Computed values

## CaTi2Ir2 (I4/mmm), at 7.5 GPa
rMS-RPBEl results
V/N: 18.5 Å^3/atom

## fluorite-type PtSn₂ (Fm-3m, #225)
HSE12s+SOC results
V/N: 22.3 Å^3/atom
measured: volume 22.19 Å³/atom (diffraction)

## L12 TiPd₃, -1.5% axial strain in the [111] direction
r2SCAN results
V/N: 14.6 Å^3/atom
measured: unstrained TiPd3 (Pm-3m): volume 13.94 Å³/atom (diffraction)

## rhombohedral lanthanum ferrite, under 7.5 GPa pressure
MACE-MPA-0 (machine-learned potential) results
V/N: 12.0 Å^3/atom
measured: LaFeO3 (Pnma) at ambient pressure: volume 12.14 Å³/atom (275 K, diffraction)

## IrRhCdGa (F-43m)
LDA+SOC results
V/N: 14.4 Å^3/atom

## Li₉BiSb₂ (Immm, #71)
PBEsol results
V/N: 17.5 Å^3/atom

## Hf₂CuH₂ (I4/mmm, #139)
PBEsol results
V/N: 11.7 Å^3/atom

## La₂RhC (Immm, #71)
PBEsol results
V/N: 25.3 Å^3/atom

## MgLa₂SiO₆ (I4/m, #87)
mBEEF results
V/N: 11.0 Å^3/atom

## TaNb₂W₂Ru (Cmmm, #65)
GAM results
V/N: 16.6 Å^3/atom

## nickel digermanide (Pnnm, #58)
HSE06 results
V/N: 15.2 Å^3/atom

## TiGe₃O₈ (P-4m2, #115)
r2SCAN results
V/N: 21.6 Å^3/atom

## K₂ScCl₅ (P4/mmm, #123)
WC results
V/N: 30.7 Å^3/atom

## WMo₂ (Fd-3m, #227)
r2SCAN results
V/N: 16.1 Å^3/atom

## MgZrCu (P4/nmm, #129)
PBEsol results
V/N: 18.3 Å^3/atom

## cobaltite (cobalt sulfarsenide)
HSE06 results
V/N: 14.2 Å^3/atom
measured: volume 14.51 Å³/atom (diffraction)

## Cd₂Fe₃Si (R-3m, #166)
PBEsol results
V/N: 13.8 Å^3/atom

## Rb4PI (R-3m)
HSE06 results
V/N: 51.2 Å^3/atom

## MgScCuZn (F-43m, #216)
HSE06 results
V/N: 17.1 Å^3/atom

## ordered MgSn₀.₇₅Ge₀.₂₅As₂ (P1, #1)
HSE06 results
V/N: 27.0 Å^3/atom

## IrPt₄ (I4/m, #87)
LDA results
V/N: 14.7 Å^3/atom

## Zr2WN (P63/mmc)
PET-OMAD-S (machine-learned potential) results
V/N: 15.5 Å^3/atom

## Cd2LaZn3 (P6/mmm)
r²SCAN-L results
V/N: 20.7 Å^3/atom

## TaNb₂V₂ (Cmcm, #63)
N12 results
remark: doubtful: it relaxed to a cell whose proportions differ from the given one's by over 8%
V/N: 15.9 Å^3/atom

## NaMgAsO₄ (I-4, #82), under 20 GPa pressure
PET-OMat-S (machine-learned potential) results
V/N: 11.6 Å^3/atom

## bismuth sulfochloride (P2₁/m, #11)
r²SCAN+rVV10 results
V/N: 28.2 Å^3/atom
measured: BiSCl (Pnma): volume 25.33 Å³/atom (diffraction)

## zinc-blende tin carbide
MS0 results
V/N: 16.2 Å^3/atom

## manganese aluminum boride MAB phase, +1% equibiaxial strain in (001)
PBEsol results
V/N: 9.0 Å^3/atom
measured: unstrained Mn2AlB2 (Cmmm): volume 9.35 Å³/atom (diffraction)

## TaNb₂N₃ (P4/mmm, #123)
r2SCAN results
V/N: 12.7 Å^3/atom

## Sn₂TiSe₄Te₂ (C2/m, #12), under 6 GPa pressure
rVV10 results
V/N: 24.8 Å^3/atom

## Ta₃Te (Pm-3n, #223)
PBEsol results
V/N: 18.0 Å^3/atom

## ordered In₀.₇₅Ga₀.₂₅Sb (I-42m, #121)
SOGGA11 results
V/N: 34.0 Å^3/atom